Formula; Space group; Functional; Volume per atom [Å^3/atom]; lab value
C15 LaOs₂; Fd-3m; DFT-PBEsol; 18.7; volume 19.29 Å³/atom (diffraction)